formula, symmetry, functional, result, measured
C14 NbCr2, -, r²SCAN, mean atomic volume 14 A^3/atom, NbCr2 (Fd-3m): volume 14.13 Å³/atom (diffraction)
Sr3In2Ge4, C2/m, r²SCAN, bulk modulus B 47 GPa, -